Crystal  Space group  System  Method  Calculated energy band gap [eV]  expt.
scheelite-type CaMoO4  -  +1.6% (100) biaxial strain  LDA  3.4  unstrained CaMoO4 (I41/a): band gap = 4.76 eV (single crystal, optical absorption edge)
C4H6N2S3  P21/c  -  HSE12  4.1  -
HfZn3AlGa2  C2/c, No. 15  -  PBEsol  0.0  -
wolframite-type GaTaO4  P2/c, No. 13  +2% biaxial strain parallel to (010), zero out-of-plane strain  HSE06  5.0  unstrained GaTaO4 (P2/c): band gap = 4.61 eV (powder, diffuse reflectance)